DFT results

TaNbC2 in Pmm2
functional: PBEsol
a-axis length: 2.859 Å
lattice constant b: 3.026 Å
lattice parameter c: 5.242 Å

GaBS2 in P-6m2, neutral Ga vacancy, 32-atom cell, from the pure elements
functional: LDA
remark: doubtful: it includes the strain energy of another functional's geometry
defect formation energy: 3.26 eV

SnBiSbTe4 in R3m, sheet, 1 layer
functional: WC
calculated minimum direct band gap: 0.860 eV

B3GaP4 in #215
functional: LDA
VRH shear modulus G: 117.8 GPa
Young's modulus (Voigt–Reuss–Hill average): 277.5 GPa
stiffness matrix element C11: 271.4 GPa
stiffness matrix element C12: 79.37 GPa
stiffness matrix element C44: 135.1 GPa
Poisson's ratio (Voigt–Reuss–Hill average): 0.177

epsilon-GaSe, ultrathin sheet, 4 layers
functional: PBEsol+D3(BJ)
electron affinity χ: 3.95 eV
expt.: GaSe (phase not stated): electron affinity = 3.35 eV

Se4SnZr in #12, ultrathin sheet, 4 layers
functional: PBE+D3(BJ)
density of electronic states g(E) within roughly 0.2 eV on either side of the Fermi level: 0.258 states/eV per atom

ilmenite CoO3Ti
functional: PW91
largest on-site spin moment: 2.566 μB
expt.: ordered moment = 3.08 μB (ilmenite, for Co, 1.5 K, neutron powder diffraction)

FeSi-type RuSi in P213, (001) surface, 4.7 Å film
functional: PBEsol
mean NN distance: 2.386 Å
slab thickness between the outermost nuclei: 3.019 Å
minimum atomic pair distance r_min: 2.383 Å

ordered CrI1.5Br1.5, ultrathin sheet
functional: PBE
largest on-site spin moment: 2.816 μB

M'-LuTaO4 in P2/c
functional: SevenNet-l3i5 (machine-learned potential)
cell volume per atom: 12.6 Å³/atom
expt.: volume = 11.92 Å³/atom (diffraction)

BiSbV3 in #166
functional: PET-MAD-S 1.6 (machine-learned potential)
remark: doubtful: the cell and its end members may not have kept one structure
mixing energy relative to V3Sb2 and V3Bi2 in the R-3m structure: 11.35 meV atom⁻¹

HfN3Ti2 in #15
functional: LDA
formation energy: -2.40 eV per atom

BiF4Na in #166, (11-20) surface, 8.2 Å film
functional: PBE
electron affinity χ: 2.32 eV

Ga2KZn2 in #129
functional: LDA
formation energy: 0.01 eV per atom

orthorhombic BaI2 in #62
functional: SevenNet-0 (machine-learned potential)
cell volume per atom: 44.4 Å³/atom
expt.: volume = 42.18 Å³/atom (diffraction)

AlIMg2N2 in #119, neutral magnesium-on-aluminum antisite, 30-atom cell, from the pure elements
functional: r2SCAN
defect formation energy: 0.99 eV

NaPSr in #189
functional: PBEsol
cell volume per atom: 24.7 Å³/atom

ZrGa2-type Al2Ti, (010) surface, 12.2 Å film
functional: SevenNet-l3i5 (machine-learned potential)
E_surf: 1.45 J/m2

CeCu2SiGe in I4mm
functional: PBE+D3
magnetic moment per atom: 0.06 μB per atom

PbSiGe2 in R3m
functional: PBE
lowest zone-centre optic mode frequency (negative when imaginary): 43.77 cm⁻¹

wurtzite GaN, (10-10) surface, 8.4 Å film
functional: PBE
E_surf: 1.54 J/m2

CdMnTe2 in #164
functional: revPBE
calculated energy band gap: 0.00 eV
expt.: CdMnTe2 (alloy, F-43m): band gap = 2.1 eV (293 K, optical absorption edge)

AlGaInO6Sc in #146
functional: PBEsol
stiffness matrix element C44: 87.23 GPa
maximum zone-centre phonon frequency ω_max of the modelled cell: 668.5 cm⁻¹
mixing energy relative to Sc2InGaO6 and Al2InGaO6 in the R3 structure: -2.493 meV atom⁻¹
Poisson's ratio (Voigt–Reuss–Hill average): 0.304
isotropic aggregate VP: 7.576 km/s
shear sound speed (polycrystalline): 4.023 km/s

rock salt NY in #225, (110) surface, 15.6 Å film
functional: PBE
work function Φ: 2.73 eV

ordered Ge0.375Si0.625 in #8
functional: PBEsol
remark: doubtful: it includes the strain energy of another functional's geometry
formation energy: 0.12 eV per atom

M'-type O4TaY, (010) surface, 5.4 Å film
functional: PBE
ionization potential: 7.72 eV

SnGeSi4O12 in C222
functional: SevenNet-0 (machine-learned potential)
formation energy: -2.37 eV per atom

O2Si in #141
functional: MACE-MPA-0 (machine-learned potential)
cell volume per atom: 8.9 Å³/atom
expt.: O2Si (P3221): volume = 12.55 Å³/atom (diffraction)

GePTe2Ti in #160, ultrathin sheet, 3 layers
functional: r2SCAN+D3(BJ)-ATM
density of electronic states g(E) within roughly 0.2 eV on either side of the Fermi level: 0.384 states/eV per atom

CoSc2 in #140, (101) surface, 8.4 Å film
functional: PBE
mean NN distance: 2.562 Å
slab thickness between the outermost nuclei: 6.839 Å
minimum atomic pair distance r_min: 2.447 Å

Cu2S in #96, (001) surface, 13.0 Å film
functional: HSE06
ionization potential: 5.26 eV

CdHgZnSe3 in P3m1, (11-20) surface, 6.3 Å film
functional: PBE
ionization potential: 5.54 eV